{"compound": "Li4I3Cl", "space_group": "Pm-3m, cubic", "method": "PBE", "volume [Å³ per atom]": 25.1}
{"compound": "rock-salt NbC", "method": "PBEsol", "volume [Å³ per atom]": 11.0, "experimental value": "volume = 11.16 Å³/atom (diffraction)"}
{"compound": "InAlN2", "space_group": "R-3m", "system": "+2% biaxial strain in the (0001) plane", "method": "PET-OMat-S (machine-learned potential)", "volume [Å³ per atom]": 11.1}
{"compound": "wurtzite AlP", "space_group": "P63mc", "method": "rSCAN", "volume [Å³ per atom]": 20.5}
{"compound": "Nb", "space_group": "Im-3m", "system": "+1.5% biaxial strain in the (001) plane", "method": "PBEsol", "volume [Å³ per atom]": 17.8, "experimental value": "unstrained Nb (Im-3m): volume = 18.07 Å³/atom (diffraction)"}
{"compound": "fluorite-type TiH2", "method": "PET-OMat-S (machine-learned potential)", "volume [Å³ per atom]": 7.2, "experimental value": "volume = 7.25 Å³/atom (diffraction)"}
{"compound": "Li2CN2", "space_group": "I4/mmm, tetragonal", "system": "biaxially strained by -1.5% in the (001) plane", "method": "r²SCAN", "volume [Å³ per atom]": 11.3, "experimental value": "unstrained Li2CN2 (I4/mmm): volume = 11.78 Å³/atom (diffraction)"}
{"compound": "MgAgSb", "space_group": "F-43m", "method": "PBEsol", "volume [Å³ per atom]": 22.6, "experimental value": "MgAgSb (I-4c2): volume = 22.27 Å³/atom (diffraction)"}
{"compound": "TiMoC", "space_group": "P3m1", "method": "PBE", "volume [Å³ per atom]": 12.7}
{"compound": "B2AsSb", "space_group": "P-4m2, tetragonal", "method": "r²SCAN", "volume [Å³ per atom]": 15.9}
{"compound": "γ-CuBr", "space_group": "F-43m, cubic", "method": "PBE+D3", "volume [Å³ per atom]": 22.9, "experimental value": "volume = 23.03 Å³/atom (diffraction)"}
{"compound": "antifluorite Mg2Si", "system": "uniaxial [111] strain of +1.6%", "method": "WC", "volume [Å³ per atom]": 21.4, "experimental value": "unstrained Mg2Si (Fm-3m): volume = 21.22 Å³/atom (diffraction)"}
{"compound": "rock-salt HfB", "method": "PBE", "volume [Å³ per atom]": 14.1}
{"compound": "VSe", "space_group": "P6_3/mmc, hexagonal", "method": "r²SCAN", "remark": "not the ground state; doubtful", "volume [Å³ per atom]": 19.3, "experimental value": "volume = 16.59 Å³/atom (diffraction)"}
{"compound": "cubic perovskite CsCdBr3", "space_group": "Pm-3m", "method": "r²SCAN", "volume [Å³ per atom]": 34.1, "experimental value": "volume = 30.28 Å³/atom (diffraction)"}
{"compound": "NaTlO2", "space_group": "R-3m, rhombohedral", "system": "pressure: 4.5 GPa", "method": "PET-OMAD-S (machine-learned potential)", "volume [Å³ per atom]": 12.8}
{"compound": "2H-CuGaO2", "space_group": "P6_3/mmc, hexagonal", "method": "PET-OMat-S (machine-learned potential)", "volume [Å³ per atom]": 11.4, "experimental value": "CuGaO2 (R-3m): volume = 11.32 Å³/atom (diffraction)"}
{"compound": "MoCoNiCu", "space_group": "I-4m2, tetragonal", "method": "EAM (force field)", "volume [Å³ per atom]": 12.3}
{"compound": "Rb", "space_group": "I4/mmm", "method": "PBEsol", "volume [Å³ per atom]": 86.2, "experimental value": "Rb (Im-3m): volume = 87.10 Å³/atom (5 K, diffraction)"}
{"compound": "zinc-blende AlAs", "space_group": "F-43m, cubic", "system": "uniaxial [001] strain of +3%", "method": "SevenNet-0 (machine-learned potential)", "volume [Å³ per atom]": 23.7, "experimental value": "unstrained AlAs (F-43m): volume = 22.67 Å³/atom (diffraction)"}
{"compound": "B2 MgAg", "method": "MACE-MPA-0 (machine-learned potential)", "volume [Å³ per atom]": 18.5, "experimental value": "volume = 18.16 Å³/atom (diffraction)"}
{"compound": "alpha-cristobalite SiO2", "space_group": "P4_12_12, tetragonal", "method": "PBEsol", "remark": "doubtful", "volume [Å³ per atom]": 15.0, "experimental value": "volume = 14.36 Å³/atom (301 K, diffraction)"}
{"compound": "Li3Sb", "space_group": "Fm-3m", "method": "rSCAN", "volume [Å³ per atom]": 17.7, "experimental value": "volume = 17.75 Å³/atom (diffraction)"}
{"compound": "C54 TiSi2", "system": "uniaxial [010] strain of +0.75%", "method": "PBE", "volume [Å³ per atom]": 14.3, "experimental value": "unstrained TiSi2 (Fddd): volume = 14.14 Å³/atom (diffraction)"}